Computed values

Ba2TiZrO6 (space group P4/mmm), -2% uniaxial strain along [100] by PBEsol+U (remark: doubtful) → directionally averaged hole effective mass (harmonic mean) 1.282 m_e
Ti3CN2 (space group P-3m1), sheared by +1.5% between the [0001] and [11-20] axes by GFN1-xTB (tight binding) → E(ε) − E(0) 0.718 meV atom⁻¹, τ_shear 1.609 GPa
Ba2LaNbS6 (space group C2/m), (001) in-plane biaxial strain of -0.8% by WC (remark: doubtful) → directionally averaged hole effective mass (harmonic mean) 1.461 m_e
zinc blende AlAs, under biaxial strain of +2.25% in the (001) plane, other dimensions fixed by GGA-PBEsol → calculated band gap E_g 1.28 eV; vs experiment: unstrained AlAs (F-43m): band gap 2.23 eV (4 K)
SnO (space group Pmn21) by GW (G₀W₀@PBE) → calculated band gap E_g 2.15 eV; vs experiment: SnO (P4/nmm): band gap 0.7 eV
Si2P2O (space group Cmc21), +1% biaxial strain in the (001) plane by PBE+D4 → directionally averaged hole effective mass (harmonic mean) 0.676 m_e, E(ε) − E(0) 1.288 meV atom⁻¹, avg. in-plane stress (+ = tension) 1.307 GPa
HfSnO4 (space group Cmmm), +1% biaxial strain in the (001) plane by GGA-PBE → calculated band gap E_g 2.07 eV
Hf3ZrTi2N6 (space group Pm), (001) in-plane biaxial strain of +0.75% by GGA-PBE → density of states within about 0.4 eV of the Fermi energy 0.374 states/eV per atom, E(ε) − E(0) 1.696 meV atom⁻¹, avg. in-plane stress (+ = tension) 3.307 GPa
MoNiSiGe (space group Pmm2) by PET-OMat-S (machine-learned potential) (remark: without LO-TO splitting) → highest Γ-point phonon frequency 385 cm⁻¹
B6P (space group R-3m), at a pressure of 3 GPa by GGA-PBE (remark: without LO-TO splitting) → highest Γ-point phonon frequency 1061 cm⁻¹
CdTeMoO6 (space group P-421m), (001) in-plane biaxial strain of +1% by PET-MAD-S 1.6+D3(BJ) (machine-learned potential) → lowest q = 0 optical phonon frequency ν_opt (minus sign if imaginary) 44.50 cm⁻¹
AuCu3-type YTl3 by DFT-LDA → V/N 24.7 Å³ per atom; vs experiment: volume 25.63 Å³/atom (diffraction)